Calculations on Sr2MnBiO6 (Fm-3m) with PET-OMat-S (machine-learned potential) yield an incompressibility of 127 GPa.
When Mn (α, I-43m) is measured, the bulk modulus is 120 GPa. With DFT (PBE), we obtain for elemental manganese (Im-3m) an incompressibility of 280 GPa.
In experiments on Sn3N4 (Fd-3m), the bulk modulus is 158 GPa (powder, high-pressure X-ray diffraction in argon). Calculations on β-tritin tetranitride (P63/m) with SevenNet-l3i5+D3(BJ) (machine-learned potential) yield an incompressibility of 108 GPa.
Calculations on PtSeTe (P3m1) with r²SCAN+rVV10 yield an incompressibility of 58 GPa.